First-principles data

## TlBaSe6I (space group P-6m2, hexagonal)
HSE06 results
calculated VBM–CBM gap: 0.00 eV

## cubic LaAlO3 (space group Pm-3m)
HSE06 results
calculated VBM–CBM gap: 4.86 eV
experiment: LaAlO3 (amorphous): band gap = 5.6 eV

## SnHfO4 (space group Cmmm, orthorhombic)
mBJ results
calculated VBM–CBM gap: 3.97 eV

## In4Se5S (space group Cm)
HSE06+D3(BJ) results
calculated VBM–CBM gap: 1.07 eV

## SrCo2Ge2 (space group Fmmm)
PBEsol+DMFT results
calculated VBM–CBM gap: 0.00 eV

## AuLa2LiO2Se2 (space group P-4m2, tetragonal), +2.4% biaxial strain in the (001) plane
HSE06 results
calculated VBM–CBM gap: 2.09 eV

## GaRbGe (space group P63/mmc, hexagonal)
r2SCAN0 results
calculated VBM–CBM gap: 1.42 eV

## GaInS2 (space group R3m)
r2SCANh results
calculated VBM–CBM gap: 1.30 eV

## FeAl (space group Imma), +3% biaxial strain in the (001) plane
HSE06 results
remark: doubtful: it relaxed to a cell whose proportions differ from the given one's by over 8%
calculated VBM–CBM gap: 0.00 eV
experiment: unstrained FeAl (Pm-3m): band gap = 0 eV (metallic, no gap)

## Tl2NaIrF6 (space group Fm-3m)
HSE06 results
calculated VBM–CBM gap: 3.60 eV

## CdTlPSe (space group R3m), on the lattice of CdInPSe
B3PW91 results
calculated VBM–CBM gap: 0.71 eV

## CdCN2 (space group R-3m), +0.5% biaxial strain in the (0001) plane
MN12-SX results
calculated VBM–CBM gap: 3.25 eV

## Co2LaB2 (space group I4/mmm, tetragonal)
MS2 results
calculated VBM–CBM gap: 0.00 eV
experiment: band gap = 0 eV (metallic, no gap)

## CdSr2Ba (space group I4/mmm, tetragonal), on the lattice of BaSr2Zn
HSE06 results
calculated VBM–CBM gap: 0.00 eV

## ruthenium(IV) oxide (RuO2) (space group P42/mnm, tetragonal), +0.5% uniaxial strain along [100]
HSE12s results
calculated VBM–CBM gap: 0.00 eV
experiment: unstrained RuO2 (P42/mnm): band gap = 0 eV (a metal, no gap)

## CuAuRb2Se2 (space group C2/m, monoclinic), +2% uniaxial strain along [100]
r2SCAN results
calculated VBM–CBM gap: 1.65 eV

## ordered MgS0.6Se0.4 (space group Cm, monoclinic), +2.4% biaxial strain in the (001) plane, other dimensions held
HSE06 results
calculated VBM–CBM gap: 3.67 eV

## Al2GaP3 (space group P3m1, trigonal), +3% uniaxial strain along [0001], other dimensions held
GW (G₀W₀@PBE) results
calculated VBM–CBM gap: 2.10 eV

## BiSb3STe5 (space group Pm, monoclinic)
HISS+SOC results
remark: doubtful: the gap is so narrow that the bands may be crossed or inverted
calculated VBM–CBM gap: 0.11 eV

## ordered Cd0.5Mg0.5S0.75Se0.25 (space group Pmm2, orthorhombic)
HSE06 results
calculated VBM–CBM gap: 2.81 eV

## Ru2TaZr (space group P4/mmm, tetragonal)
LDA results
calculated VBM–CBM gap: 0.00 eV

## MoTa4VC6 (space group P-3m1, trigonal)
r2SCAN results
calculated VBM–CBM gap: 0.00 eV

## ordered Mg0.4Cd0.2Zn0.4Te (space group R3m, rhombohedral)
HSE06 results
calculated VBM–CBM gap: 2.09 eV

## ordered In2S2Te0.5Se0.5 (space group Imm2, orthorhombic)
r2SCAN+D3(BJ) results
calculated VBM–CBM gap: 1.94 eV

## seleninyl fluoride (SeOF2) (space group P1, triclinic), at 2 GPa
B3LYP results
calculated VBM–CBM gap: 5.31 eV

## NbZrGe2Sb2 (space group P4mm, tetragonal)
HSE12 results
calculated VBM–CBM gap: 0.00 eV

## AgNi4Zr (space group F-43m, cubic), -1.2% biaxial strain in the (001) plane
r2SCAN results
calculated VBM–CBM gap: 0.00 eV

## ordered Hf0.5Zr0.5SSe (space group Cm, monoclinic), +3% uniaxial strain along [010], other dimensions held
MN12-SX results
calculated VBM–CBM gap: 1.62 eV

## Ca2Pd2Si (space group Immm), on the lattice of La2Pd2Si
HSE06 results
calculated VBM–CBM gap: 0.00 eV

## MoSi2-type AlAu2, +1% biaxial strain in the (001) plane
PBEsol results
calculated VBM–CBM gap: 0.00 eV
experiment: unstrained AlAu2 (phase not stated): band gap = 0 eV (metallic, no gap)

## Cu2LuLaO2Te2 (space group P4mm, tetragonal)
PBEsol results
calculated VBM–CBM gap: 1.16 eV

## AlLiCs2Cl6 (space group Fm-3m, cubic), +2.25% biaxial strain in the (111) plane, other dimensions held
HSE06 results
calculated VBM–CBM gap: 5.24 eV